With HSE06+D3, we obtain for CsCrCl₃ (I4/mcm) a highest magnetic moment on any atom of 3.44 μ_B, a saturation magnetisation μ_0M_s of 0.00 T and an energy gain of the FM state over the most stable alternative spin configuration of -7 meV per magnetic atom. Experiment gives CsCrCl3 (phase not stated) an ordered moment of 3.2 μB (for Cr, neutron diffraction).
With PBEsol, for the best-conducting or the mean polarisation, we obtain for MgZnGa (P4/nmm) (wavelength: 633, thickness: 10) an E_pl of the lowest plasmon mode (best-conducting or average polarization) of 12.73 eV.
Calculations on Mo3Te4 (R-3) (element: Te) with r2SCAN+rVV10, harmonic yield a r2SCAN+vdW rms vibrational amplitude of Te per Cartesian direction at 298 K of 0.103 Å.
Calculations on Ru₂Ir₇C (P3m1) with r2SCAN meta-GGA yield a formation energy per atom of 0.09 eV atom⁻¹.
Calculations on LuOs₂Si₂ (I4/mmm) with r2SCAN meta-GGA yield a density of 12.48 g cm⁻³, a ΔE vs. competing phases of -92 meV/atom, an atomization energy per atom of 6.72 eV atom⁻¹ and a total density of states (TDOS) at E_F of 0.54 per eV per atom.
Calculations on K2SrTa2O7 (I4/mmm) with a calculation of effective masses (r2SCAN on HSE06's structure, without spin-orbit coupling) yield a hole effective mass in the heaviest direction of 43.86 m0, an energy separation to the next band at the valence band maximum of 0.04 eV, a minimum CB to CB+1 separation ΔE_min around the CBM of 0.10 eV and a minimum VB1–VB2 splitting over states near the VBM of 0.00 eV.
Calculations on Sr₂(BN₂)(N₃) (R3̄m) with GGA-PBEsol yield an atomic volume of 17.8 Å³/atom.
With r2SCAN meta-GGA, we obtain for Li₂AgCl₃ (P3̄m1) a formation energy per atom of -1.58 eV atom⁻¹.
With r2SCAN+rVV10, we obtain for beta-LuAlB₄ (wavelength: 633, thickness: 10) a smallest eigenvalue of the plasma frequency tensor of 3.20 eV, a power reflection coefficient at 633 nm of 51 %, a localized surface plasmon resonance quality factor −ε_1/ε_2 at 633 nm of 0.01, a CIELAB lightness of 74, a CIELAB a* of 3 and a b* of 2.
With r2SCAN meta-GGA, we obtain for RhAuZn₂ (P4/mmm) an atomic volume of 14.3 Å³/atom.
With r2SCAN+rVV10, we obtain for KVMoO₆ (Cm) an atomic volume of 14.2 Å³/atom.
Calculations on Pb₃TeI₃Cl (P3̄m1) with vdW-DF3-opt2 yield a net magnetization of 0.00 μ_B/atom.
With r2SCAN, of the electrons alone, at long wavelengths, we obtain for NaZr2N3 (P-3m1) a refractive index of 2.703 and an optical anisotropy Δn of 0.776.
Calculations on Na₂AgPb (F4̄3m) with linear response in PBEsol yield an electron-phonon coupling strength of 0.40.
With r2SCAN+rVV10, we obtain for Mg₃SnTe (P3m1) an atomic volume of 27.9 Å³/atom.
With r2SCAN meta-GGA, we obtain for HfCoH₃ (Cmcm) an atomic volume of 7.7 Å³/atom.
Calculations on RbAuP (Cmce) with r2SCAN, of the electrons alone, at long wavelengths yield an optical anisotropy Δn of 0.693 and a refractive index of 2.596.
Calculations on AgPbBiF₈ (I4̄) with r2SCAN meta-GGA yield a formation energy per atom of -2.08 eV atom⁻¹.
With a learned potential, quasi-harmonic to first order, on a structure that the potential relaxed and DFT didn't, we obtain for La₄AlSe₃ (Pm3̄m) an average linear thermal expansion coefficient at room temperature (machine-learning potential) of 9.6 ppm/K, a linear thermal expansivity α averaged over 300–1000 K with a machine-learned force field of 9.9 ppm/K, a thermodynamic Grüneisen parameter at room temperature computed with a machine-learned interatomic potential of 1.44, a constant-volume temperature derivative of pressure at room temperature from a machine-learned force field of 2.01 MPa/K, an axial thermal expansivity along a at room temperature using a machine-learned force field of 9.6 ppm/K and a b-axis CTE at room temperature (ML potential) of 9.6 ppm/K.
With r2SCAN+rVV10, we obtain for Pb₃SnS₃I₂ (P3m1) an atomic volume of 30.4 Å³/atom.
With r2SCAN meta-GGA, we obtain for LiH (P6₃/mmc) an atomic volume of 9.4 Å³/atom. When LiH (Fm-3m) is measured, the volume is 8.16 Å³/atom (diffraction).
Calculations on B1 HoAs with r2SCAN meta-GGA yield an atomic volume of 24.1 Å³/atom. Experimentally, it has a volume of 24.02 Å³/atom (diffraction).
With derived from G0W0@r2SCAN, we obtain for NaMgAs (P4/nmm) (start: r²SCAN) a computed absolute deviation of the G₀W₀ quasiparticle gap from 2.3 eV of 0.06 eV.
Calculations on HfSiS (I4/mmm) with GGA-PBEsol yield a net magnetization of 0.00 μ_B/atom.